Simulation summary

PBEsol run on CsBe2I5 in C2, Br substituting for I (site 1 of 3), 1 in 20 finished: theoretical largest energy gap near the Fermi level = 3.930 eV, theoretical energy separation between the highest filled and lowest empty states = 3.930 eV
HSE06 run on Ba3Ta2O8 in R-3m, Zr substituting for Ta, 1 in 4 finished: theoretical largest energy gap near the Fermi level = 4.976 eV, theoretical energy separation between the highest filled and lowest empty states = 0.098 eV, total spin magnetic moment of the cell = 1 μB, max. atomic spin moment ms = 0.264 μB
r2SCAN run on mercury zinc telluride (HgZn3Te4) in Pmn2_1, Ga incorporated on the Hg sublattice, 1/4 substitution finished: theoretical largest energy gap near the Fermi level = 0.973 eV, theoretical energy separation between the highest filled and lowest empty states = 0.000 eV
r2SCAN+rVV10 run on PbCdSTe in Pmm2, neutral antisite Cd on the Te sublattice (next to 2 Cd and 4 Pb), 32-atom supercell finished: theoretical largest energy gap near the Fermi level = 0.371 eV, theoretical energy separation between the highest filled and lowest empty states = 0.371 eV
CAM-B3LYP run on Hf3GeO8 in P2/m finished: theoretical largest energy gap near the Fermi level = 7.518 eV, theoretical energy separation between the highest filled and lowest empty states = 7.518 eV
PBEsol run on K2SiH6 (potassium hexahydridosilicate) in Fm-3m, neutral missing Si atom, 36-atom supercell finished: theoretical largest energy gap near the Fermi level = 1.835 eV, theoretical energy separation between the highest filled and lowest empty states = 1.835 eV
HSE06 run on CaHCl2 in P-1, Br incorporated on the Cl sublattice (site 1 of 2), 1/20 substitution finished: theoretical largest energy gap near the Fermi level = 7.108 eV, theoretical energy separation between the highest filled and lowest empty states = 7.108 eV
M06-SX run on LaInOSe2 in Aem2 finished: theoretical largest energy gap near the Fermi level = 2.138 eV, theoretical energy separation between the highest filled and lowest empty states = 2.138 eV
HSE06 run on Cd5Zn5S8Se2 in Cm, neutral missing S atom (site 4 of 8), 40-atom supercell finished: theoretical largest energy gap near the Fermi level = 2.378 eV, theoretical energy separation between the highest filled and lowest empty states = 2.378 eV
evGW@r2SCAN run on Pb7SnSe8 in P-1, neutral Se vacancy (site 3 of 4), 32-atom cell finished: theoretical largest energy gap near the Fermi level = 0.299 eV, theoretical energy separation between the highest filled and lowest empty states = 0.299 eV
PBEsol run on Ge6STe5 in P1 finished: theoretical largest energy gap near the Fermi level = 0.290 eV, theoretical energy separation between the highest filled and lowest empty states = 0.290 eV
PBEsol run on SrCuTeF in P4/nmm, Cl incorporated on the Te sublattice, 1/8 substitution finished: theoretical largest energy gap near the Fermi level = 0.597 eV, theoretical energy separation between the highest filled and lowest empty states = 0.000 eV
r2SCAN+rVV10 run on Y4Se5Te in C2/m, neutral Te-on-Se antisite (site 2 of 3), 30-atom cell finished: theoretical largest energy gap near the Fermi level = 0.271 eV, theoretical energy separation between the highest filled and lowest empty states = 0.271 eV
PBEsol run on LaTaO4 in Cmc21, In substituting for Ta, 1 in 4 finished: theoretical largest energy gap near the Fermi level = 3.058 eV, theoretical energy separation between the highest filled and lowest empty states = 0.000 eV
HSE06 run on magnesium thallium tin telluride (MgTl2SnTe4) in I-42m finished: theoretical largest energy gap near the Fermi level = 1.140 eV, theoretical energy separation between the highest filled and lowest empty states = 1.140 eV
HSEsol run on Ge3Si in Pmmn finished: theoretical largest energy gap near the Fermi level = 0.861 eV, theoretical energy separation between the highest filled and lowest empty states = 0.861 eV
PBEsol run on strontium calcium lutetium arsenide (Sr3Ca5LuAs6) in P31m, middle dopant–dopant configuration finished: theoretical largest energy gap near the Fermi level = 1.471 eV, theoretical energy separation between the highest filled and lowest empty states = 0.000 eV
rev-vdW-DF2 run on MgCdZnSe3 in P3m1, neutral Zn vacancy, 54-atom cell (remark: doubtful: the moment doesn't fit the electron count, so bands are partly filled on this k-mesh) finished: theoretical largest energy gap near the Fermi level = 1.054 eV, theoretical energy separation between the highest filled and lowest empty states = 0.000 eV
DD-RSH-CAM run on defect antifluorite Li6CoO4 finished: theoretical largest energy gap near the Fermi level = 6.206 eV, theoretical energy separation between the highest filled and lowest empty states = 6.206 eV, max. atomic spin moment ms = 2.713 μB
SCAN+rVV10 run on In7GaSe7S in Pm finished: theoretical largest energy gap near the Fermi level = 0.736 eV, theoretical energy separation between the highest filled and lowest empty states = 0.736 eV
LDA run on delafossite AgInO2 in R-3m, Te substituting for In, 1 in 7 finished: theoretical largest energy gap near the Fermi level = 1.205 eV, theoretical energy separation between the highest filled and lowest empty states = 0.000 eV [observed: undoped AgInO2 (R-3m): band gap = 2.0 eV]
HSE06 run on CuIn2Se3Cl in P1 finished: theoretical largest energy gap near the Fermi level = 1.654 eV, theoretical energy separation between the highest filled and lowest empty states = 1.654 eV
HSE06 run on Ga3P2As in Pm, Te substituting for As (site 1 of 2), 25% Te finished: theoretical largest energy gap near the Fermi level = 1.768 eV, theoretical energy separation between the highest filled and lowest empty states = 0.000 eV
HSE06 run on Al6C3N2 in R-3m, F incorporated on the N sublattice, 1/8 substitution finished: theoretical largest energy gap near the Fermi level = 0.776 eV, theoretical energy separation between the highest filled and lowest empty states = 0.776 eV
HISS run on Zr3Se4Te2, freestanding sheet finished: theoretical largest energy gap near the Fermi level = 0.879 eV, theoretical energy separation between the highest filled and lowest empty states = 0.879 eV
r2SCAN+rVV10 run on ZrSn4S6Se4 in P3m1, P incorporated on the S sublattice (site 4 of 6), 1/18 substitution finished: theoretical largest energy gap near the Fermi level = 0.517 eV, theoretical energy separation between the highest filled and lowest empty states = 0.517 eV
DD-PBE0 run on orthorhombic perovskite yttrium indate finished: theoretical largest energy gap near the Fermi level = 4.917 eV, theoretical energy separation between the highest filled and lowest empty states = 4.917 eV [observed: YInO3 (P63cm): band gap = 3.8 eV (powder, diffuse reflectance edge)]
r2SCAN+rVV10 run on altaite (lead monotelluride), Nb incorporated on the Pb sublattice, 1/16 substitution finished: theoretical largest energy gap near the Fermi level = 0.543 eV, theoretical energy separation between the highest filled and lowest empty states = 0.160 eV [observed: undoped PbTe (rock-salt, Fm-3m): band gap = 0.3 eV]
HSE12 run on Mg3V2O8 (magnesium orthovanadate) in Cmce, Se incorporated on the O sublattice (site 1 of 3), 1/16 substitution finished: theoretical largest energy gap near the Fermi level = 3.224 eV, theoretical energy separation between the highest filled and lowest empty states = 3.224 eV [observed: undoped Mg3V2O8 (Cmce): optical gap = 3.85 eV (fundamental absorption boundary, optical absorption)]
r2SCAN+D3(BJ)-ATM run on NaZnSeH in R-3m, neutral Se vacancy, 32-atom cell finished: theoretical largest energy gap near the Fermi level = 1.205 eV, theoretical energy separation between the highest filled and lowest empty states = 1.205 eV
DD-r2SCANH run on MgSiO3 post-perovskite in Cmcm, Bi substituting for Si, 25% Bi (remark: doubtful) finished: theoretical largest energy gap near the Fermi level = 3.458 eV [observed: undoped MgSiO3 (enstatite, Pbca): band gap = 8.8 eV (300 K, normal-incidence specular reflectance)]
PBEsol run on cadmium zinc telluride (CdZn5Te6) in P3m1 finished: theoretical largest energy gap near the Fermi level = 0.921 eV, theoretical energy separation between the highest filled and lowest empty states = 0.921 eV